monoclinic Bi7O18Ta3 [C2/m] by DFT (r2SCAN) -> volume 14.6 Å³/atom; vs measured: volume 14.47 Å³/atom (293 K, diffraction)
hexagonal C3Mg5Nb2O6Ti2 [P63/mmc] by DFT (r2SCAN) -> volume 10.0 Å³/atom
Mg8Hg3ReTe12 [P1] by r²SCAN+rVV10 -> volume 33.6 Å³/atom
orthorhombic NdO9Ta3 [Pmc21], ISPIN = 1 by DFT (r2SCAN) -> volume 13.8 Å³/atom; vs measured: NdO9Ta3 (P21/m): volume 12.79 Å³/atom (diffraction)
Si2Se3S [Cm] by r²SCAN+rVV10 -> volume 27.2 Å³/atom
monoclinic CsSc4Se6 [C2/m] by DFT (r2SCAN) -> volume 26.4 Å³/atom
triclinic F2MoO4Sn [P-1] by r²SCAN+rVV10 -> volume 12.4 Å³/atom
CuSe2O7 [C2/c] by r²SCAN+U+rVV10 -> volume 13.8 Å³/atom
tetragonal Ag5CuHg2Pd8 [I4/mmm] by DFT (r2SCAN) -> volume 16.1 Å³/atom
tetragonal As2MgZn2 [P42/nmc] by DFT (r2SCAN) -> volume 21.2 Å³/atom
orthorhombic AlGeMo [Fdd2] by DFT (r2SCAN) -> volume 14.9 Å³/atom
triclinic NbO7PTi [P1] by DFT (r2SCAN) -> volume 11.5 Å³/atom
orthorhombic Ag2SbTb5 [Fmmm] by r²SCAN+rVV10 -> volume 26.4 Å³/atom
orthorhombic AgBaGeKTe4 [I222] by r²SCAN+rVV10 -> volume 32.1 Å³/atom
rhombohedral CsHf4N5 [R-3m] by DFT (r2SCAN) -> volume 13.8 Å³/atom
monoclinic Fe2O7Zn4 [P2/m] by r²SCAN+U -> volume 17.5 Å³/atom
orthorhombic Ag2SiTe3 [Cmc21] by hybrid DFT (HSE06) -> volume 30.6 Å³/atom
Ta16InSe7 [P4mm] by r²SCAN+rVV10 -> volume 18.6 Å³/atom
orthorhombic ordered SrTe0.5Se2.5 [Cmm2] by DFT (r2SCAN) -> volume 27.2 Å³/atom
rhombohedral Ag2Lu4Na3O10Y [R-3m] by DFT (r2SCAN) -> volume 14.3 Å³/atom
rhombohedral LaLuO2 [R-3m] by DFT (r2SCAN) -> volume 15.1 Å³/atom
tetragonal CuNNi5Zn2 [P4/mmm] by DFT (r2SCAN) -> volume 10.7 Å³/atom
hexagonal Ni25Pr4 [P63/mmc] by DFT (r2SCAN) -> volume 13.2 Å³/atom
orthorhombic AsNbO5 [Pnma] by DFT (r2SCAN) -> volume 14.2 Å³/atom
triclinic F5KSb [P1] by r²SCAN+rVV10 -> volume 16.1 Å³/atom
Ir2InGa2 [Pcca] by DFT (r2SCAN) -> volume 16.6 Å³/atom
tetragonal F12LiMg2Na3Zn2 [I41/acd] by DFT (r2SCAN) -> volume 12.2 Å³/atom
monoclinic C6Hg5Zr8 [P2/m] by DFT (r2SCAN) -> volume 17.4 Å³/atom
hexagonal Pt3Tl [P63/mmc] by DFT (r2SCAN) -> volume 16.9 Å³/atom
tetragonal As4CdIn2Sn [I-42m] by r²SCAN+rVV10 -> volume 28.1 Å³/atom
orthorhombic Nb2O4Sr [Pbcm] by hybrid DFT (HSE06) -> volume 13.2 Å³/atom
rock-salt CdS [Fm-3m] by DFT (r2SCAN) -> volume 20.3 Å³/atom; vs measured: CdS (F-43m): volume 24.81 Å³/atom (diffraction)